Simulation summary

Crystal  Symmetry  System  Method  Remark  Magnetic moment [μB per atom]  measured
VMo$_{2}$Se$_{4}$Te$_{2}$  P3m1  on the lattice of NbMo2Se4Te2  r2SCAN+rVV10  -  0.12  -
face-centered cubic nickel  -  +1.5% biaxial strain in the (110) plane  LDA (VWN)  -  0.59  unstrained Ni (Fm-3m): saturation moment per atom 0.6 μB (bulk)
Ba$_{2}$MnAl$_{2}$O$_{6}$  R$\bar{3}$m  -  r2SCAN+rVV10  -  0.45  -
Mn$_{4}$NbGa$_{3}$  I4/mmm  -  r2SCAN  -  1.51  -
HfReIr$_{2}$Co$_{2}$Al$_{2}$  P$\bar{4}$m2  -  PBEsol  -  0.09  -
Ti$_{2}$RuRhCo$_{2}$Al$_{2}$  P$\bar{4}$m2  -  PBEsol+SOC  -  0.03  -
TiIr$_{2}$Ni  I$\bar{4}$m2  on the lattice of TiCo2Ni  GAM  -  0.00  -
Cs2NaMnH6  P-3m1  +3% biaxial strain in the (0001) plane  B1WC  -  0.20  -
FePdAs  P4/nmm  on the lattice of FePdP  HSE12s  -  0.67  -
CrFeSe$_{2}$F$_{2}$  Pm  -  rev-vdW-DF2  -  0.96  -
V3SnO8  P2  +2.25% biaxial strain in the (100) plane  r2SCAN  -  0.25  -
Mn4NiAl5  P4/mmm  -  AM05  -  0.89  Ni0.2Mn0.8Al (alloy, Pm-3m): saturation moment per atom 0.62 μB (4 K, vibrating sample magnetometry)
CoMnNi$_{4}$  Pm  on the lattice of CoPtNi4  HSE06  -  1.51  -
MnPd$_{4}$CuGa$_{2}$  P4/mmm  -  LDA  -  0.00  -
Ag$_{2}$CoGeSe$_{4}$  Pmn2$_{1}$  spins up-down-up-down  rev-vdW-DF2  -  0.00  -
Sn2MnReO6  Fm-3m  -  PBEsol  doubtful  0.17  -
Ta$_{2}$Fe$_{3}$Ni$_{4}$  C2/m  -  mBEEF  -  0.88  -
FePt5  P4/mmm  spins parallel  r2SCAN  -  0.65  -
Zn$_{3}$GaFeO$_{6}$  R3m  -  PBEsol  -  0.24  -
CeRu2As2  I4/mmm  +1% biaxial strain in the (001) plane  PBEsol  -  0.08  unstrained CeRu2As2 (I4/mmm): saturation moment per atom 0.234 μB (powder, in a saturating field, along c, 2 K, high-field magnetisation along the easy axis)
MnAuSe$_{4}$  P2/m  spins parallel  PBEsol  -  0.33  -
Sr2CrNbO6  Fm-3m  spins alternating (001) planes  mTASK  -  0.00  -
CrPd$_{6}$In  P4/mmm  -  r2SCAN  -  0.00  -
NbMnIn  P6$_{3}$/mmc  -  HSE06  -  0.87  -
Co$_{2}$AgCu  Pmma  -  HSEsol  doubtful: the cells may be in different spin or electronic states, so their differences needn't come from the stated change  0.95  -
GdY$_{2}$Ag$_{3}$In$_{3}$  Amm2  +0.5% biaxial strain in the (001) plane  r2SCAN  -  0.80  -
MnFeCo$_{3}$PtNi$_{2}$  P2/m  +3.6% biaxial strain in the (001) plane  PBEsol+SOC  -  1.52  -
NiTaF$_{6}$  C2/m  -  LDA  -  0.12  -
gamma-manganous sulfide  -  spins up-down-up-down  BLYP  -  0.00  -
MnCo$_{3}$Pd$_{2}$Ni$_{2}$  P$\bar{4}$m2  -  LDA  -  1.26  -
Fe6Co  R-3m  -  BEEF-vdW  -  2.30  -
Ba$_{2}$FePbO$_{6}$  Fm$\bar{3}$m  at 6 GPa  HSE12s  not the ground state  0.40  -